Calculated properties

PtTaSi [Pnma, #62]
functional: SevenNet-0 (machine-learned potential)
atomic volume: 15.4 A^3/atom

SnAuPdSb [P3m1, #156]
functional: SevenNet-l3i5 (machine-learned potential)
atomic volume: 22.4 A^3/atom

CeCs2Br6 [P-3m1, #164]
functional: DFT (PBEsol)
atomic volume: 36.5 A^3/atom

Fe2V6Zr [C2/m, #12]
functional: r2SCAN meta-GGA
atomic volume: 13.3 A^3/atom

Ir21AlCd2 [Immm]
functional: DFT (PBEsol)
atomic volume: 14.4 A^3/atom

NiCo3Zr4Si4 [Pm, #6]
functional: DFT (PBEsol)
atomic volume: 14.4 A^3/atom

Pr2O2Te [I4/mmm, #139]
functional: DFT (PBEsol)
atomic volume: 19.8 A^3/atom
experiment: volume = 21.16 Å³/atom (diffraction)

Ti4VMo [Amm2]
functional: HSE06 hybrid DFT
atomic volume: 16.1 A^3/atom

V2Ta2N3 [Fmmm, #69]
functional: PET-OMat-S (machine-learned potential)
atomic volume: 10.9 A^3/atom

PbFe [P6/mmm, #191]
functional: DFT (PBEsol)
atomic volume: 19.1 A^3/atom

NiMg6O8 [Fm-3m, #225]
functional: HSE06 hybrid DFT
atomic volume: 9.6 A^3/atom

Ti4SbN2S [P-6m2, #187]
functional: r2SCAN meta-GGA
atomic volume: 13.3 A^3/atom

BaPdAg2In4 [R-3m]
functional: r2SCAN meta-GGA
atomic volume: 24.6 A^3/atom

Ba6Au3SbAs2 [Immm]
functional: PET-OMat-S (machine-learned potential)
atomic volume: 33.8 A^3/atom

NiCaSi3 [I4mm, #107]
functional: r2SCAN meta-GGA
atomic volume: 15.9 A^3/atom

RbCs2I3 [Immm, #71]
functional: HSE06 hybrid DFT
atomic volume: 57.1 A^3/atom

ordered Ba0.5Sr0.5Sn0.5Ge0.5N2 [I-4, #82]
functional: MACE-MPA-0 (machine-learned potential)
atomic volume: 16.7 A^3/atom

AlZnY4 [P4/mmm, #123]
functional: r2SCAN meta-GGA
atomic volume: 26.9 A^3/atom

Ni10Si2Se3S [Amm2]
functional: rev-vdW-DF2
atomic volume: 13.8 A^3/atom

Ti2Te [C2/m, #12]
functional: DFT (PBEsol)
atomic volume: 19.8 A^3/atom

ordered Mg0.5Cd1.5TaPd9 [I4mm, #107]
functional: MACE-MPA-0 (machine-learned potential)
atomic volume: 16.1 A^3/atom

K2NH5 [Cm, #8]
functional: DFT-LDA
atomic volume: 13.9 A^3/atom

CoRh [P2/m, #10]
functional: DFT (PBEsol)
atomic volume: 12.1 A^3/atom

RuWTi2 [P4/mmm, #123]
functional: MACE-MPA-0 (machine-learned potential)
atomic volume: 15.3 A^3/atom

Li2MgZrSe4 [P2/m]
functional: r2SCAN meta-GGA
atomic volume: 20.7 A^3/atom

LaSrSi3 [Cmcm, #63]
functional: DFT (PBEsol)
atomic volume: 23.0 A^3/atom

AlRe8Zr3 [P3m1, #156]
functional: r2SCAN meta-GGA
atomic volume: 17.0 A^3/atom

Ni6Pt3PdCo6 [Fmm2, #42]
functional: DFT (PBEsol)
atomic volume: 11.7 A^3/atom

In2Pd [I4/mcm, #140]
functional: MACE-MPA-0 (machine-learned potential)
atomic volume: 21.1 A^3/atom

RhNaSe2 [R-3m, #166]
functional: r2SCAN meta-GGA
atomic volume: 20.3 A^3/atom

Hf4Ru3Ir [I4/mmm]
functional: r2SCAN meta-GGA
atomic volume: 17.0 A^3/atom

ordered Al2SiSe0.5S0.5 [I-4, #82]
functional: MS2
atomic volume: 22.5 A^3/atom